Calculated properties

compound; space group; system; experiment; functional; remark; highest phonon wavenumber at q = 0 (without LO–TO splitting) [cm^-1]
rock-salt TlBr; Fm-3m; +2.4% uniaxial strain along [001], other dimensions held; unstrained TlBr (Pm-3m): zone-centre TO phonon 43 cm⁻¹ (infrared reflectivity oscillator fit); PBEsol; without LO-TO splitting; 59
MgZnPF; P-6m2; -; -; PBE+D3; without LO-TO splitting; 387
orthorhombic Fe1 S1 Se1; Pmn21, no. 31; -; -; PBEsol; without LO-TO splitting; 413
2H-copper(I) aluminate; P63/mmc, no. 194; -; CuAlO2 (rhombohedral delafossite, R-3m): highest zone-centre phonon 767.2 cm⁻¹ (Raman spectroscopy); PET-OMat-S (machine-learned potential); without LO-TO splitting; 817
tetragonal ordered AlP0.5As0.5; P-4m2, no. 115; in the Ga2PAs lattice; -; PET-OMAD-S (machine-learned potential); without LO-TO splitting; 442
Fe3SSe2; P3m1; -; -; SevenNet-l3i5 (machine-learned potential); without LO-TO splitting; 405
L12 TiZn3; -; -; -; PBE; without LO-TO splitting; 260
NbW3AlN5; P3m1; -; -; MACE-MPA-0 (machine-learned potential); without LO-TO splitting; 646
MnFe2CoNi8; Pmm2; -; -; PET-OMat-S (machine-learned potential); without LO-TO splitting; 282
orthorhombic germanium; Cmcm, no. 63; -; Ge (diamond cubic, Fd-3m): highest zone-centre phonon 300.5 cm⁻¹ (300 K, micro-Raman spectroscopy); CHGNet 0.3.0 (machine-learned potential); without LO-TO splitting; 195
ScV3As5; P-62m; -; -; MACE-MPA-0 (machine-learned potential); without LO-TO splitting; 238
tetragonal Al1 B1 P2; P-4m2, no. 115; -; -; MACE-MPA-0 (machine-learned potential); without LO-TO splitting; 455